Computed values

## orthorhombic ordered Sn0.5Ge0.5Se (Pmc2_1), -0.5% isotropic strain within the (001) plane
LDA results
volume: 23.6 Å³ per atom

## tetragonal KMnF3 (P4/mmm)
HSEsol results
magnetic moment: 0.00 μB per atom

## zinc-blende AlAs (F-43m), under uniaxial strain of +3% in the [001] direction
PBE results
volume: 23.8 Å³ per atom
measured: unstrained AlAs (F-43m): volume 22.67 Å³/atom (diffraction)

## tetragonal FeGaAl2 (P4_2/mnm)
PBE results
volume: 15.8 Å³ per atom

## rhombohedral ordered Mg0.8Zn0.2O (R-3m)
r²SCAN results
remark: doubtful: it includes the strain energy of another functional's geometry
formation energy: -2.68 eV per atom

## monoclinic MoMn2BiO8 (C2/m)
PBE+U results
lattice constant a: 9.884 Å
lattice constant b: 8.569 Å
lattice constant c: 7.386 Å
β of the conventional cell: 98.00 °

## tetragonal Cs2HgF4 (I4/mmm)
LDA results
volume: 20.6 Å³ per atom

## BiSb3S3Te3 (R3m), -3% uniaxial strain along [100]
PBE+D3(BJ) results
calculated band gap: 0.20 eV

## tetragonal Y2PtZn (P4/mmm), +1% (001) biaxial strain, out-of-plane dimension fixed
PBE results
density of states within about 0.2 eV of the Fermi level: 0.595 states/eV per atom
mean Fermi velocity: 4.674 10⁵ m/s
energy relative to the unstrained cell: 2.359 meV/atom
mean in-plane stress, positive in tension: 1.903 GPa

## LiAg2Ge (Fm-3m), on the lattice of LiPd2Ge
PBEsol results
mean distance to the nearest neighbour: 2.597 Å
mean distance from the Ag site to its 8 nearest neighbours: 2.597 Å

## rhombohedral La2PtSnO6 (R-3)
PBE results
remark: doubtful: it includes the strain energy of another functional's geometry
formation energy: -2.03 eV per atom

## orthorhombic ordered Mg0.875Hg0.125Se0.75Te0.25 (Amm2)
LDA results
calculated band gap: 1.61 eV

## double perovskite La2CrFeO6 (R-3), under uniaxial strain of -1% in the [0001] direction
PBE results
remark: not the ground state
lattice constant a: 5.624 Å
lattice constant c: 13.26 Å
density: 6.604 g/cm³
mean distance to the nearest neighbour: 2.073 Å
shortest distance from Fe to its first shell of neighbours: 2.026 Å
longest distance from Fe to its first shell of neighbours: 2.026 Å

## hexagonal ordered AlTe0.5Se0.5 (P6_3mc)
r2SCAN+D3(BJ) results
electron effective mass: 0.44 electron masses

## orthorhombic MnCoPtNi (Pmmm)
PBEsol results
lattice constant a: 3.582 Å
lattice constant b: 3.611 Å
lattice constant c: 3.669 Å
density: 12.87 g/cm³
mean distance to the nearest neighbour: 2.543 Å

## tetragonal BaSnZr2O6 (P4/mmm), pressurized to 4 GPa
PBEsol results
lattice constant a: 4.131 Å
lattice constant c: 8.255 Å
density: 6.301 g/cm³
mean distance to the nearest neighbour: 2.229 Å
shortest distance from Ba to its first shell of neighbours: 2.921 Å
longest distance from Ba to its first shell of neighbours: 2.933 Å

## Sn3SSe5, sheet, +2% biaxial strain in its plane
RPBE results
remark: doubtful
electron affinity: 5.10 eV

## hexagonal CaSi2 (P6/mmm), in the unit cell of BaSi2
r²SCAN results
density of states within about 0.2 eV of the Fermi level: 0.551 states/eV per atom
mean Fermi velocity: 7.494 10⁵ m/s

## RbGaO2 (Fd-3m), -1% biaxial strain in the (001) plane
PBEsol results
density: 4.269 g/cm³
mean distance to the nearest neighbour: 2.216 Å
shortest distance from Rb to its first shell of neighbours: 3.440 Å
longest distance from Rb to its first shell of neighbours: 3.617 Å

## trigonal Hg3Bi2 (P-3m1)
PBE results
volume: 30.5 Å³ per atom

## hexagonal ordered W0.5Mo0.5SSe (P-6m2), -3% isotropic strain within the (0001) plane
GFN1-xTB (tight binding) results
energy relative to the unstrained cell: 21.13 meV/atom
mean in-plane stress, positive in tension: -6.518 GPa

## Sc2InGaS6 (R3)
PBE results
remark: doubtful
hole mass (harmonic mean over directions): 0.820 m_e

## LiAgB2Si2 (P-3m1), at 4.5 GPa
PBE results
volume: 12.8 Å³ per atom

## orthorhombic ordered Cd0.5Zn0.5Te (Pmm2), +1% isotropic strain within the (001) plane
bond-order (force field) results
volume: 30.8 Å³ per atom